1. spinel CdIn2O4 (space group Fd-3m, No. 227), -2% biaxial strain parallel to (110): DFT (r2SCAN) minimum optical phonon frequency ω_min at the Γ point (imaginary modes negative) 79.42 cm⁻¹, direction-averaged optical dielectric constant 4.336, isotropically averaged refractive index n(λ → ∞) 2.082
2. S (space group P3221, No. 154), shear strain of +3.6% between the [1-100] and [11-20] directions: r2SCAN+D3(BJ) (remark: without LO-TO splitting) highest optical phonon frequency at Γ 508 cm⁻¹; vs lab value: unstrained S (Fddd): highest zone-centre phonon 476.8 cm⁻¹ (vibrational spectroscopy below 20 K)
3. Hf2O (space group P-3m1), on the lattice of Ti2O: hybrid DFT (HSE06) density of states N(E) averaged over approximately E_F ± 0.2 eV 0.147 states/eV per atom
4. TaFe2Rh (space group I4/mmm, No. 139): BEEF-vdW magnetic moment 1.14 μB/atom
5. NiRh2Ga3 (space group P4/mmm, No. 123): hybrid DFT (HSE06) atomic volume 13.0 Å3/atom
6. TiIrRhIn (space group I-4m2, No. 119): PET-OMAD-S (machine-learned potential) (remark: without LO-TO splitting) highest optical phonon frequency at Γ 236 cm⁻¹
7. LaAuAs (space group P3m1, No. 156): RPA@r2SCAN (remark: doubtful: it includes the strain energy of another functional's geometry) E_form -1.00 eV atom⁻¹
8. SnPt2S2Se4 (space group C2/m, No. 12): r2SCAN+D3(BJ) lattice parameter a 12.95 Å, lattice parameter b 3.707 Å, cell length c 8.431 Å, crystal density 7.438 g cm⁻³, avg. NN distance r_NN 2.464 Å, lattice angle β of the conventional cell 101.4 deg
9. HfZnAl2 (space group Cmmm, No. 65): HSE03+SOC atomic volume 16.6 Å3/atom
10. Li2CaSnTe2Se2 (space group Fmm2): hybrid DFT (HSE06) theoretical band gap 1.61 eV
11. Ra2LaPO6 (space group Fm-3m, No. 225): DFT (r2SCAN) minimum optical phonon frequency ω_min at the Γ point (imaginary modes negative) 99.20 cm⁻¹, direction-averaged optical dielectric constant 4.301, isotropically averaged refractive index n(λ → ∞) 2.074, optical birefringence (extraordinary minus ordinary) 0.000
12. Sr3CuAg2As3 (space group R32, No. 155): DFT (r2SCAN) (remark: without LO-TO splitting) highest optical phonon frequency at Γ 217 cm⁻¹